Within r²SCAN+rVV10, La-substituted wurtzite GaN (33.3% cation-site substitution) ((0001) film, -2% biaxial strain, one Ga32La16N48 SQS) (remark: not checked against measurements) is found to have a lattice parameter a of 3.363 Å and a cell length c of 5.623 Å.
Within DFT (LDA), layered hexagonal Al0.83Sc0.17N alloyed with Lu (12.5% of the cation sublattice), flat layers imposed (no applied stress, one SQS realization with cell contents Al34Sc8Lu6N48) (remark: not checked against measurements) is found to have a lattice parameter a of 3.414 Å and a cell length c of 4.266 Å.
Within DFT (r2SCAN), a random hcp Ru0.917W0.083 alloy is found to have a lattice parameter a of 2.717 Å, a lattice constant c of 4.285 Å, a ⟨d(Ru-Ru)⟩ of 2.684 Å, a mean d(Ru-W) of 2.694 Å and a ⟨d(W-W)⟩ of 2.753 Å.
Within r²SCAN+rVV10, layered hexagonal phase of AlN containing calcium at 8.33% and zirconium at 8.33% of the cation sites, constrained to stay flat (no applied stress, one SQS realization with cell contents Al40Ca4Zr4N48) (remark: not checked against measurements) is found to have a lattice parameter a of 3.381 Å and a cell length c of 4.303 Å.
Within r²SCAN+rVV10, perovskite (BaTiO3)_8 containing 1 substitutional Ge at Ti positions (stress-free R3m crystal, a ≤ b ≤ c along the pseudocubic cell edges) (remark: not checked against measurements) is found to have a lattice parameter a of 3.988 Å, a lattice parameter b of 3.988 Å, a unit-cell dimension c of 3.988 Å, a V/f.u. of 63.42 Å^3, an average inter-octahedral bond angle at the shared anions of 174.2 ° and a largest deviation of α, β or γ from 90° of 0.1 °.
CaRhSn2 (Cmcm) (a < c < b) was studied in DFT (r2SCAN), where its lattice parameter a equals 4.362 Å, its lattice parameter b equals 10.895 Å and its cell length c equals 7.482 Å. In experiments on CaRhSn2 (Cmcm), a = 4.341, b = 10.817, c = 7.488 Å (X-ray diffraction, on the paper's own axes).
an anatase cell of 8 TiO2 units with 1 of its titanium atoms replaced by zirconium ((001) film at +2% biaxial strain, space group P2, the ideal anatase cell's axes a ≤ b) was studied in DFT (LDA) (remark: not checked against measurements), where its lattice parameter a equals 3.844 Å, its lattice parameter b equals 3.844 Å, its unit-cell dimension c equals 9.368 Å, its V/f.u. equals 34.60 Å^3 and its largest deviation of α, β or γ from 90° equals 0.2 °.
CaPd3O4 (Pm-3n) was studied in DFT (r2SCAN), where its lattice parameter a equals 5.761 Å. In the lab, it shows a = 5.747 Å (NaxPt3O4 type, X-ray powder diffraction).
Within DFT (r2SCAN), vacancy-compensated Ca-doped zinc-blende Al0.67Sc0.33N (6.25% of cation sites substituted, 2.08% of N sites vacant) (no applied stress, one SQS realization with cell contents Al29Sc16Ca3N47) (remark: not checked against measurements) is found to have a lattice parameter a of 4.595 Å.
Within DFT (LDA), wurtzite GaN with Be on 16.7% of the cation sites and Sn on 16.7% of the cation sites (stress-free, one quasi-random Ga32Be8Sn8N48 cell) (remark: not checked against measurements) is found to have a lattice parameter a of 3.150 Å and a cell length c of 5.121 Å.
chromium-doped ZrO2 in the polar Pca2_1 phase, Cr on 18.8% of cation sites with compensating V_O on 4.69% of O sites (no applied stress, one SQS realization with cell contents Zr26Cr6O61) was studied in r²SCAN+rVV10 (remark: not checked against measurements; the polar phase is strongly distorted), where its lattice parameter a equals 5.202 Å, its lattice constant b equals 5.036 Å and its cell length c equals 5.059 Å.
Within DFT (LDA), layered hexagonal GaN alloyed with Lu (16.7% of the cation sublattice), flat layers imposed (no applied stress, one SQS realization with cell contents Ga40Lu8N48) (remark: not checked against measurements) is found to have a lattice parameter a of 3.381 Å and a cell length c of 4.631 Å.